{"formula": "cubic mercury telluride", "sg": "No. 216", "case": "at 2 GPa", "xc": "DFT-PBE", "remark": "without LO-TO splitting", "highest optical phonon frequency at Γ [1/cm]": 111, "measured": "HgTe (zinc blende, F-43m): highest zone-centre phonon = 116 cm⁻¹ (film, 1.5 K, resonant Raman scattering)"}
{"formula": "TiAg", "sg": "No. 129", "xc": "DFT-PBEsol", "frequency of the lowest Γ-point optical mode (negative values denote imaginary frequencies) [1/cm]": 142.9}